{"compound": "rhombohedral zinc metasilicate", "space_group": "R32", "method": "DFT-PBEsol", "volume [Å³ per atom]": 8.9, "experiment": "ZnSiO3 (C2/c): volume = 11.05 Å³/atom (diffraction)"}